| Formula | Symmetry | System | Theory | Remark | Result | experiment |
|---|---|---|---|---|---|---|
| Ni2P | Fm-3m | - | LDA | - | heat of formation -0.59 eV per atom | Ni2P (P-62m): formation enthalpy = -44 kcal/mol (298 K) |
| LaCr2Si2C | P4/mmm | -1% axial strain in the [001] direction | PBEsol | - | frequency of the lowest Γ-point optical mode (negative values denote imaginary frequencies) 165.8 cm⁻¹ | - |
| ScAlN2 | R3m | biaxially strained by +3% in the (0001) plane, cell otherwise fixed | BEEF-vdW | - | frequency of the lowest Γ-point optical mode (negative values denote imaginary frequencies) 182.1 cm⁻¹ | - |
| GeS2 | I-42d | -1.2% axial strain in the [110] direction | HSE06 | doubtful: the k-points may have missed a band edge, or a crossing of bands | calculated electronic band gap 3.83 eV | unstrained GeS2 (phase not stated): band gap = 3.4 eV |
| InGa2Al2P5 | I-4m2 | - | MS-B86bl | - | V/N 21.8 A^3/atom | - |
| BaPdAgIn | R3m | - | HSE06 | - | electronic DOS in a window of about ±0.2 eV centered on the Fermi energy 0.431 states/eV per atom; average v_F 7.043 10⁵ m/s | - |
| KIn2Cu3P2 | R-3m | - | PET-OMAD-S (machine-learned potential) | without LO-TO splitting | highest Γ-point phonon frequency 354 cm⁻¹ | - |
| SrGe2Te3 | P-3m1 | - | PET-OMAD-S (machine-learned potential) | - | heat of formation -0.56 eV per atom | - |
| HfGeO4 | I41/amd | - | PBEsol | - | static refractive index n(0) averaged over directions 2.076; signed birefringence (n_ε − n_ω) 0.126 | - |
| SnSb2Te4 | R-3m | - | r2SCAN+SOC | doubtful: it includes the strain energy of another functional's geometry | heat of formation -0.16 eV per atom | formation enthalpy = -143.6 kJ/mol (298 K, EMF measurements) |
| LiCaP | P-6m2 | - | PET-OMat-S (machine-learned potential) | - | frequency of the lowest Γ-point optical mode (negative values denote imaginary frequencies) 116.7 cm⁻¹; orientation-averaged phonon thermal conductivity at 300 K 2.799 W/m-K; lattice thermal conductivity perpendicular to the c axis at 300 K 2.227 W/m-K; κ_L along the c axis at 300 K 3.942 W/m-K; mean phonon thermal conductivity κ_ph at 300 K, excluding phonon-isotope scattering 2.821 W/m-K | - |
| Zn4SSe2Te | P4/mmm | - | r²SCAN | - | heat of formation -0.46 eV per atom | - |
| YMg2SbO6 | R3 | at the lattice parameters of YCd2SbO6 | HSE06 | - | calculated electronic band gap 4.45 eV | - |
| BaZrV2O8 | P-3m1 | - | HSE06 | - | V/N 16.7 A^3/atom | - |
| La2O3 | R-3 | - | PBEsol | - | V/N 18.4 A^3/atom | La2O3 (Ia-3): volume = 18.62 Å³/atom (diffraction) |
| MgCdZnS3 | P1 | - | r²SCAN | - | transverse elastic wave velocity in the polycrystal 2.510 km/s; elastic Debye temperature θ_D 297.7 K | - |
| HfS3 | P21/m | -1.5% uniaxial strain along [010] | r2SCAN+D3(BJ) | - | a 5.101 Å; unit-cell edge length b 3.530 Å; lattice constant c 8.990 Å; D_calc 5.681 g/cm^3; average nearest-neighbor distance 2.317 Å; minimum first-shell distance around Hf 2.564 Å | HfS3 (monoclinic ZrSe3-type, P21/m): a = 5.114, b = 3.608, c = 8.974 Å (powder XRD, on the paper's own axes); unstrained HfS3 (P21/m): density = 5.7 g/cm³ |
| Pt2CuIn | Pmmm | - | PET-OMat-S (machine-learned potential) | - | compression modulus 168 GPa | - |
| Ti2Sn2Te3SSe4 | P1 | - | r²SCAN | - | heat of formation -0.58 eV per atom | - |
| C54 RuAl2 | - | under biaxial strain of -0.5% in the (100) plane | r2SCAN+SOC | - | V/N 13.6 A^3/atom | - |
| T′-La2CuO4 | - | - | WC | - | electronic DOS in a window of about ±0.2 eV centered on the Fermi energy 0.136 states/eV per atom | - |
| ScAg3As2O8 | C2/m | - | SevenNet-0 (machine-learned potential) | without LO-TO splitting | highest Γ-point phonon frequency 812 cm⁻¹ | - |
| ZnIn2SnN4 | I-4 | - | PET-OMAD-S (machine-learned potential) | - | frequency of the lowest Γ-point optical mode (negative values denote imaginary frequencies) 120.6 cm⁻¹ | - |
| SmIrPt | Imma | - | HSE06 | - | calculated electronic band gap 0.00 eV | - |
| Hf3C2 | P-3m1 | - | TM | - | V/N 14.6 A^3/atom | - |
| Hf3Ge3N8 | R-3m | biaxially strained by +3% in the (11-20) plane, cell otherwise fixed | PBEsol | - | strain energy 30.54 meV per atom; average of the two in-plane principal stresses (tension taken as positive) 13.08 GPa | - |
| AlB2P2As | Imm2 | - | SevenNet-0 (machine-learned potential) | - | frequency of the lowest Γ-point optical mode (negative values denote imaginary frequencies) 119.7 cm⁻¹ | - |
| tetragonal SiS2 | I-42d | -4.5% uniaxial strain along [001] | PBEsol | - | calculated lowest direct band-gap energy E_dir 3.009 eV | - |
| Zn4O3S | I-42m | at 4 GPa | PBEsol | - | calculated electronic band gap 0.83 eV | - |
| InAl5P6 | P3m1 | - | TPSSh | - | calculated lowest direct band-gap energy E_dir 2.481 eV | - |
| CsGeTlCl6 | P312 | - | PBEsol | - | frequency of the lowest Γ-point optical mode (negative values denote imaginary frequencies) 12.58 cm⁻¹; relative permittivity ε_r (electronic contribution, averaged over directions) 3.259; static refractive index n(0) averaged over directions 1.805 | - |
| Hg2Zn3SeTe4 | R3m | at the lattice parameters of Cd2Zn3SeTe4 | r2SCAN+rVV10 | doubtful: the gap is so narrow that the bands may be crossed or inverted | calculated lowest direct band-gap energy E_dir 0.029 eV | - |